Computed values

## β-PbO2 (P42/mnm)
r2SCAN+D4 results
volume: 14.0 Å³ per atom
experiment: volume 13.88 Å³/atom (diffraction)

## gallium chloride (GaCl3) (C2/m, monoclinic)
PBE results
volume: 37.6 Å³ per atom
experiment: volume 29.31 Å³/atom (diffraction)

## tetragonal FeTe (P4/nmm)
BLYP results
remark: it relaxed far from the starting structure
volume: 58.0 Å³ per atom
experiment: FeTe (P63/mmc): volume 17.67 Å³/atom (diffraction)

## B1 tantalum(IV) carbide
r2SCAN+rVV10 results
volume: 11.1 Å³ per atom
experiment: volume 11.04 Å³/atom (diffraction)